{"compound": "baddeleyite titanium(IV) oxide", "method": "GGA-PBE", "formation energy [eV per atom]": -2.98, "measured": "TiO2 (phase not stated): formation enthalpy -218 kcal/mol (298 K)"}
{"compound": "AlGaSb2", "space_group": "#8", "system": "+3% uniaxial strain along [010]", "method": "HSE06@PBE", "theoretical band gap [eV]": 0.87}
{"compound": "MoWS4", "space_group": "#160", "system": "+1.5% biaxial strain in the (0001) plane", "method": "PBE+D3(BJ)", "lattice constant a [Å]": 3.202, "lattice constant c [Å]": 35.80, "density [g/cm³]": 6.396, "mean distance to the nearest neighbour [Å]": 2.413, "shortest distance from S to its first shell of neighbours [Å]": 2.410, "longest distance from S to its first shell of neighbours [Å]": 2.417}
{"compound": "CoMg3F8", "space_group": "#65", "method": "GGA-PBEsol", "lattice constant a [Å]": 6.547, "lattice constant b [Å]": 6.568, "lattice constant c [Å]": 6.157, "density [g/cm³]": 3.560, "mean distance to the nearest neighbour [Å]": 1.988, "shortest distance from F to its first shell of neighbours [Å]": 1.981}
{"compound": "cubic barium zirconium oxide", "system": "+3% biaxial strain in the (001) plane", "method": "MACE-MPA-0 (machine-learned potential)", "energy relative to the unstrained cell [meV/atom]": 24.99, "mean in-plane stress, positive in tension [GPa]": 8.115}
{"compound": "VO2Br", "space_group": "#123", "method": "GGA-PBE", "formation energy [eV per atom]": -1.56}
{"compound": "Bi7Cs3Se12", "space_group": "#8", "system": "+2% uniaxial strain along [100], other dimensions held", "method": "GGA-PBE", "mean electron effective mass [electron masses]": 0.21}
{"compound": "MoSeTe", "system": "freestanding sheet", "method": "GGA-PBE", "remark": "without LO-TO splitting", "highest zone-center phonon frequency [cm⁻¹]": 316}
{"compound": "cubic perovskite barium metastannate", "system": "-1.5% uniaxial strain along [001]", "method": "revPBE", "mean electron effective mass [electron masses]": 0.14, "measured": "BaSnO3 (cubic perovskite, Pm-3m): electron mass 0.19 m_e (film, 1.6e+19 carriers per cm³, at or below this carrier density)"}
{"compound": "HfZr3Se8", "space_group": "P-3m1", "system": "-0.8% biaxial strain in the (0001) plane", "method": "PBE+D3(BJ)", "volume [Å³ per atom]": 24.0}
{"compound": "SiGe", "space_group": "#156", "system": "+0.75% uniaxial strain along [0001]", "method": "SCAN", "energy relative to the unstrained cell [meV/atom]": 1.035, "uniaxial stress, positive in tension [GPa]": 1.453}
{"compound": "TaTi3Si4", "space_group": "Pmmm", "system": "+1.6% biaxial strain in the (001) plane", "method": "SCAN", "density of states within about 0.2 eV of the Fermi level [states/eV per atom]": 0.559}
{"compound": "AgInTe2", "space_group": "I-42d", "method": "r2SCAN+D4", "volume [Å³ per atom]": 33.6, "measured": "volume 33.02 Å³/atom (diffraction)"}
{"compound": "Fe2CeCaO6", "space_group": "#155", "system": "at 8 GPa", "method": "GGA-PBE", "largest spin moment on one atom [μB]": 2.247}
{"compound": "WMo3S8", "space_group": "#25", "system": "+1.6% biaxial strain in the (010) plane", "method": "rev-vdW-DF2", "hole mass (harmonic mean over directions) [m_e]": 0.625}
{"compound": "WTaS4", "space_group": "P-6m2", "method": "r2SCAN+rVV10", "volume [Å³ per atom]": 18.8}
{"compound": "rock-salt KCl", "space_group": "Fm-3m", "method": "GGA-PBE", "Poisson's ratio (Hill average)": 0.261, "longitudinal speed of sound in a polycrystal [km/s]": 3.876, "transverse speed of sound in a polycrystal [km/s]": 2.203, "elastic Debye temperature [K]": 228.6, "measured": "Poisson's ratio 0.29 (rocksalt), longitudinal speed of sound 3.946 km/s (rock salt, 298 K, Hill average from single-crystal elastic constants, ultrasonic pulse), transverse speed of sound 2.178 km/s (NaCl structure, polycrystal, derived from elastic constants and density, VRH average), Debye temperature 230 K (low-temperature value)"}
{"compound": "α-Si3N4", "space_group": "P31c", "system": "-2.4% biaxial strain in the (0001) plane", "method": "GFN1-xTB (tight binding)", "volume [Å³ per atom]": 11.1, "measured": "unstrained Si3N4 (P31c): volume 10.49 Å³/atom (diffraction)"}
{"compound": "WGeSi", "space_group": "#6", "system": "-1% biaxial strain in the (001) plane", "method": "GGA-PBE", "lattice constant a [Å]": 4.611, "lattice constant b [Å]": 4.605, "lattice constant c [Å]": 8.095, "density [g/cm³]": 11.00, "mean distance to the nearest neighbour [Å]": 2.627, "shortest distance from Ge to its first shell of neighbours [Å]": 2.622}
{"compound": "Pt7TiSi5Ge3", "space_group": "#6", "system": "+0.75% uniaxial strain along [100]", "method": "GGA-PBEsol", "lattice constant a [Å]": 6.094, "lattice constant b [Å]": 3.625, "lattice constant c [Å]": 11.20, "density [g/cm³]": 11.89, "mean distance to the nearest neighbour [Å]": 2.459, "shortest distance from Pt to its first shell of neighbours [Å]": 2.383}
{"compound": "Sn2ZrPb3O9", "space_group": "#35", "method": "GGA-PBE", "theoretical smallest direct gap [eV]": 2.600}
{"compound": "Ag4LiF5", "space_group": "R-3m", "method": "WC", "remark": "doubtful", "density of states within about 0.2 eV of the Fermi level [states/eV per atom]": 0.067}
{"compound": "HgZnPI", "space_group": "Pmm2", "system": "+1% biaxial strain in the (001) plane", "method": "PET-OMAD-S (machine-learned potential)", "energy relative to the unstrained cell [meV/atom]": 1.253, "mean in-plane stress, positive in tension [GPa]": 0.706}
{"compound": "Ga2TeS", "space_group": "#166", "method": "PET-OMat-S (machine-learned potential)", "lowest optical phonon at the zone centre (negative if imaginary) [cm⁻¹]": 42.11}